Computed values

CoB<sub>4</sub>O<sub>7</sub> (Cmcm), FM | DFT (r2SCAN) | length of lattice vector a: 10.86 Å | lattice parameter b: 6.461 Å | unit-cell edge length c: 5.176 Å | theoretical density: 3.917 g/cc | mean nearest-neighbour distance: 1.509 Å; vs experiment: CoB4O7 (Cmcm): a = 10.87 Å (single crystal, single-crystal diffraction, on the paper's own axes)
Fe<sub>3</sub>CoMn<sub>2</sub> (C2/m), (001) biaxial strain, ε = -0.8% | MEAM (force field) | V/N: 11.7 Å^3/atom
C<sub>14</sub>H<sub>10</sub>N<sub>4</sub>O<sub>4</sub> (P-1), -1.6% [100] uniaxial strain | r2SCAN+D3(BJ) | length of lattice vector a: 3.568 Å | lattice parameter b: 7.529 Å | unit-cell edge length c: 12.34 Å | theoretical density: 1.543 g/cc | mean nearest-neighbour distance: 1.139 Å | minimum first-shell coordination distance d<sub>min</sub> of C: 1.079 Å; vs experiment: C14H10N4O4 (P-1): a = 3.684, b = 7.582, c = 12.451 Å (single crystal, 298 K, single-crystal X-ray diffraction, on the paper's own axes)
Ca<sub>6</sub>SO<sub>2</sub>I<sub>6</sub> (P-31m) | MGGAC | calculated band gap E<sub>g</sub>: 3.02 eV
MoPt (Pmma), (001) biaxial strain, ε = -1.5% | MEAM (force field) | V/N: 14.6 Å^3/atom
Co<sub>3</sub>Zn<sub>2</sub>B<sub>2</sub> (Cmmm) | DFT (r2SCAN) (remark: doubtful) | isotropic shear modulus μ (Hill approximation): 88.64 GPa | E<sub>Hill</sub>: 227.7 GPa | ν (Hill average): 0.284 | polycrystalline P-wave velocity: 6.109 km/s | shear sound speed (polycrystalline): 3.354 km/s | θ<sub>D</sub> from elastic constants: 518.2 K
Lu<sub>4</sub>SiGeS<sub>2</sub> (Cmmm) | PET-MAD-S 1.6 (machine-learned potential) (remark: without LO-TO splitting) | ω<sub>max</sub>(Γ): 323 cm⁻¹
Hg<sub>2</sub>SnSiAs<sub>4</sub> (I-42m) | optB88-vdW | density of states within about 0.2 eV of the Fermi energy: 0.161 states/eV per atom
CaTi<sub>2</sub>In<sub>4</sub> (I4/mmm) | HISS | bulk modulus: 76 GPa
MoSi<sub>2</sub> (P4/mmm) | PBEsol+SOC | density of states within about 0.2 eV of the Fermi energy: 0.636 states/eV per atom
SrSc2S3O (Cmc21), +0.75% biaxial strain in the (001) plane | vdW-DF2 | V/N: 20.9 Å^3/atom
rock salt YN, (110) biaxial strain, ε = -0.8% | DFT-PBEsol | V/N: 14.1 Å^3/atom; vs experiment: unstrained YN (Fm-3m): volume 14.65 Å³/atom (diffraction)
GdCu<sub>2</sub> (Imma) | vdW-DF2 | net magnetic moment μ: 2.38 μB per atom
ordered W<sub>0.5</sub>Mo<sub>0.5</sub>Se<sub>3</sub> (P3m1) | DFT (r2SCAN) | calculated band gap E<sub>g</sub>: 0.00 eV
Mn<sub>3</sub>IrN (Pm-3m) | DFT-PBEsol (remark: not the ground state; doubtful) | V/N: 10.3 Å^3/atom; vs experiment: volume 11.98 Å³/atom (diffraction)
Hf<sub>3</sub>Nb<sub>3</sub>Pt<sub>2</sub> (Pmm2) | PET-OMat-S (machine-learned potential) | wavenumber of the lowest-lying optical phonon at the Brillouin zone centre (negative if imaginary): 68.90 cm⁻¹
W<sub>18</sub>O<sub>49</sub> (P2/m) | DFT (r2SCAN) | minimum first-shell coordination distance d<sub>min</sub> of W: 1.778 Å | longest W–neighbour distance in the first coordination sphere: 2.102 Å
TaS (I4<sub>1</sub>md) | MACE-MPA-0 (machine-learned potential) | V/N: 15.2 Å^3/atom
LuMn<sub>6</sub>Se<sub>8</sub> (Fm-3m), uniaxially strained by +2% along [111], zero transverse strain | PET-OMat-S (machine-learned potential) (remark: not the ground state) | E(ε) − E(0): 1.880 meV per atom | uniaxial normal stress (compression negative): 0.954 GPa
cubic perovskite BaSiO3 (Pm-3m) | MS2 | calculated min. direct gap: 1.779 eV
Pb<sub>2</sub>Zr<sub>3</sub>O<sub>8</sub> (C2/m) | SevenNet-l3i5 (machine-learned potential) | bulk modulus: 63 GPa
C<sub>2</sub>H<sub>6</sub>Cl<sub>5</sub>SeTa (Cmc2<sub>1</sub>) | revM11 | calculated min. direct gap: 8.623 eV
C10H4Sb2S2 (P21/c) | HSE06+D3(BJ) | calculated band gap E<sub>g</sub>: 0.00 eV
La3Zn4Si2 (P-62m) | HSEsol+SOC | V/N: 21.5 Å^3/atom